First-principles data

Ga5AlN3Sb3 (space group Cm), (010) surface, 5.6 Å film by MACE-MPA-0 (machine-learned potential) -> surface energy 0.35 J/m²
Sb₂Se₂Te (space group C2/m, #12) by BEEF-vdW -> volume 31.7 Å³ per atom; vs expt.: Sb2Se2Te (R3m): volume = 28.79 Å³/atom (diffraction)